1. monoclinic W<sub>2</sub>NbS<sub>4</sub>Se<sub>2</sub> [#8], Al-on-W substitution (next to 3 S and 3 Se), 25% Al: PBE+D3(BJ) lattice constant a 12.24 Å, lattice constant b 3.268 Å, lattice constant c 9.727 Å, mean distance from the doped site to its 6 nearest neighbours 2.504 Å, change in volume per atom 2.195 %
2. chalcopyrite silver indium ditelluride(1 1 0), 7.0 Å film: DFT-PBE mean distance to the nearest neighbour 2.775 Å, distance between the film's outermost nuclei 5.322 Å, shortest distance between two atoms 2.744 Å
3. tetragonal Ca<sub>2</sub>Au<sub>2</sub>Pb intermetallic [#127], (1 0 0) facet, 11.7 Å film: PBE+D3(BJ) (remark: doubtful: it includes the strain energy of another functional's geometry) surface energy 1.1 J/m²
4. cubic TiCo intermetallic [#221]: DFT-PBEsol (remark: doubtful) net moment 0.3 μB per atom
5. tetragonal Bi<sub>2</sub>YO<sub>4</sub>Cl [#123], Cd-on-Bi substitution, 1 in 8: DFT-PBE lattice constant a 3.904 Å, lattice constant c 9.026 Å, mean distance from the doped site to its 4 nearest neighbours 2.284 Å, change in volume per atom -0.193 %
6. monoclinic lithium metaniobate(0 0 1) [#15], 9.8 Å film: WC electron affinity 3.1 eV [expt.: LiNbO3 (R3c): electron affinity = 1.5 eV]
7. 4H-carborundum(10-10), 10.7 Å film, hydrogen-capped: DFT (r2SCAN) electron affinity 2.2 eV
8. C54 titanium disilicide [#70], neutral Si-on-Ti antisite defect, 36-atom cell: DFT-PBE mean outward shift of the defect site's first shell of neighbours 0.060 Å, largest shift of a host atom 0.110 Å
9. monoclinic ordered WS<sub>0.75</sub>Se<sub>0.5</sub>Te<sub>0.75</sub> [#6]: r2SCAN+rVV10 lattice constant a 5.975 Å, lattice constant b 3.307 Å, lattice constant c 14.01 Å, β of the conventional cell 91.20 °
10. hexagonal manganese cobalt germanide MnCoGe(11-20) [#194], 4.0 Å film: DFT (LDA) net moment 1.4 μB per atom
11. trigonal ordered W<sub>0.5</sub>Mo<sub>0.5</sub>S<sub>0.5</sub>Se<sub>1.5</sub> [#156], neutral S-on-Se antisite defect (site 3 of 3), 24-atom cell: HSE06@PBE computed widest gap near the Fermi level 1.223 eV, computed gap between filled and empty levels 1.223 eV
12. KRbLa2Sn4O12 [I4/mmm]: SevenNet-0 (machine-learned potential) energy of formation -2.1 eV per atom
13. orthorhombic Y<sub>3</sub>SeS<sub>2</sub> [#71]: PET-MAD-S 1.6 (machine-learned potential) transverse speed of sound in a polycrystal 2.698 km/s, elastic Debye temperature 320.4 K
14. cubic palladium ditelluride(0 0 1) [#205], 13.1 Å film: DFT-PBE (remark: doubtful: it includes the strain energy of another functional's geometry) surface energy 0.2 J/m²
15. trigonal Zn<sub>5</sub>CdSTe<sub>5</sub> [#156], Cu-on-Cd substitution, 1 in 4: SevenNet-0+D3(BJ) (machine-learned potential) substitution energy 0.6 eV
16. orthorhombic ordered Hf<sub>0.75</sub>Zr<sub>0.25</sub>O<sub>2</sub> [#25], neutral Hf vacancy (site 1 of 2), 24-atom cell, from the pure elements: DFT-PBE (remark: doubtful: it includes the strain energy of another functional's geometry) defect formation energy 16.0 eV
17. Sc4InN5 [C2/m], neutral Sc vacancy (site 1 of 2), 30-atom cell: DFT-PBE (remark: doubtful) net spin moment of the cell 0.164 μB, largest spin moment on one atom 0.021 μB
18. tetragonal silicon(IV) oxide(1 1 0) [#82], 12.5 Å film: DFT-PBE computed smallest direct gap 3.735 eV [expt.: bulk SiO2 (P42/mnm): optical gap = 8.75 eV (single crystal, 290 K, optical absorption threshold)]
19. Cs4Te5Se [Cm]: DFT-PBE volume 47 Å³ per atom
20. monoclinic tin platinum sulfide SnPtS<sub>4</sub> [#10], isolated sheet, 1 layer: DFT-PBE (remark: doubtful: it includes the strain energy of another functional's geometry) energy of formation -0.4 eV per atom
21. orthorhombic hafnium vanadium oxide HfVO<sub>4</sub>(1 0 0) [#65], 6.5 Å film: DFT (LDA) ionization potential 6.2 eV
22. zinc-blende cadmium monoxide(1 1 0), 7.3 Å film: PET-OMAD-S (machine-learned potential) surface energy 0.8 J/m² [expt.: CdO (Fm-3m): mean surface energy = 0.5 J/m² (rough surface enthalpy from heat of dissolution of powder, heat of solution calorimetry)]
23. orthorhombic barium disulfide(1 0 0) [#65], 8.6 Å film: PBEsol+D3 computed smallest direct gap 0.989 eV
24. hexagonal ordered Si<sub>0.5</sub>Sn<sub>0.5</sub>(11-20) [#194], 5.7 Å film: DFT-PBE (remark: doubtful: it includes the strain energy of another functional's geometry) surface energy 0.6 J/m²
25. copper: DFT-PBE density of states within about 0.2 eV of the Fermi level 0.306 states/eV per atom, mean Fermi velocity 10.88 10⁵ m/s
26. FeNiGeSi [P21], (100) surface, 4.5 Å film: DFT-PBE (remark: doubtful) surface energy 1.2 J/m²
27. Sc3Al, (111) film, about 10 Å thick: DFT-PBE density of states within about 0.2 eV of the Fermi level 1.532 states/eV per atom
28. C, sheet: PBEsol+D3 work function 4.3 eV
29. defect chalcopyrite cadmium selenogallate [#82]: DFT-PBE volume 27 Å³ per atom [expt.: volume = 25.28 Å³/atom (diffraction)]
30. rock-salt cadmium(II) telluride: PBE+D3(BJ) density of states within about 0.4 eV of the Fermi level 0.367 states/eV per atom
31. antifluorite dilithium sulfide: DFT-PBE lattice constant a 5.701 Å, density 1.647 g/cm³, mean distance to the nearest neighbour 2.468 Å, mean distance from S to its 8 nearest neighbours 2.468 Å [expt.: a = 5.71 Å (fluorite, X-ray diffraction), density = 1.66 g/cm³]
32. trigonal Cd<sub>12</sub>S<sub>9</sub>TeSe<sub>2</sub> [#157]: DFT (r2SCAN) mean electron mass 0.13 electron masses